| Compound | Symmetry | System | Method | Volume [Å³/atom] | observed |
|---|---|---|---|---|---|
| hexagonal KO | #194 | - | PBEsol+D3(BJ) | 16.5 | KO (Cmce): volume = 19.10 Å³/atom (diffraction) |
| orthorhombic NbSTe | #74 | - | r2SCAN | 23.2 | - |
| tetragonal AgLaO | #129 | - | LDA | 19.9 | - |
| rhombohedral HgSn2Te5Zn2 | #160 | - | PBEsol | 34.3 | - |
| trigonal Mo2S2SeTe | #156 | - | rev-vdW-DF2 | 20.1 | - |
| trigonal In3N2Sb | #157 | uniaxially strained by +1% along [0001] | r2SCAN | 21.1 | - |
| tetragonal BaN2Zr | #129 | uniaxially strained by -1.5% along [001] | HSE06 | 18.0 | - |
| rhombohedral AlGa3O6 | #146 | - | r2SCAN | 9.4 | - |
| Co2InGe | Fm-3m | - | PET-OMat-S (machine-learned potential) | 14.0 | - |
| CsNa2TaSe3O | Cm | at 2 GPa | r2SCAN | 26.4 | - |
| Zr4FeNi | I422 | - | PBEsol | 17.8 | - |
| monoclinic Ca4SeSr2Te5 | #12 | - | r2SCAN | 33.2 | - |
| tetragonal Hg4PbSe2Te3 | #119 | - | r2SCAN | 35.2 | - |
| NaCl-type InP | - | -1% (001) biaxial strain | GFN1-xTB (tight binding) | 19.7 | unstrained InP (F-43m): volume = 25.03 Å³/atom (diffraction) |
| monoclinic B3InNP3 | #6 | - | LDA | 12.8 | - |
| monoclinic AsP2Sb3Sc6 | #12 | - | HSE06 | 22.0 | - |
| Pb2STe | Pmc21 | - | WC | 36.0 | - |
| rhombohedral Ge3Ru2 | #167 | - | HSE06 | 16.7 | Ge3Ru2 (Pbcn): volume = 15.11 Å³/atom (diffraction) |
| trigonal CoRu7W2 | #156 | - | PET-OMat-S (machine-learned potential) | 14.0 | - |
| orthorhombic Cd2Mg2Te5Zn | #44 | - | PBEsol | 32.6 | - |
| C6H3Cl3 | C2/c | - | HSE06+D3 | 15.2 | - |
| monoclinic AgCa2S4Sc | #10 | uniaxially strained by +2.4% along [100] | r2SCAN | 21.3 | - |
| monoclinic Co3Mo4NiRh8 | #8 | - | r2SCAN | 13.4 | - |
| rhombohedral Mo7Rh6 | #166 | - | PBEsol | 14.8 | - |
| monoclinic Fr3Lu2S6Y | #12 | 1 GPa | HSE06 | 28.5 | - |
| orthorhombic AlPd2Sr2 | #43 | +2% (001) biaxial strain | r2SCAN | 25.3 | unstrained AlPd2Sr2 (Fdd2): volume = 24.52 Å³/atom (293 K, diffraction) |
| L12 Fe3Pt | #221 | uniaxially strained by +4.5% along [110] | PBEsol | 12.5 | unstrained Fe3Pt (Pm-3m): volume = 14.49 Å³/atom (diffraction) |
| Zn2Hg2SSe3 | P3m1 | +0.8% biaxial strain in the (0001) plane | LDA | 24.0 | - |
| LaCdGeI | R-3m | - | PET-OMat-S+D3(BJ) (machine-learned potential) | 30.8 | - |
| monoclinic CdLi2S2Se2Si | #9 | - | CHGNet 0.3.0 (machine-learned potential) | 23.1 | - |
| orthorhombic Au9Li | #47 | - | HISS | 17.2 | - |
| rhombohedral InLa2Te | #166 | - | PBEsol | 33.3 | - |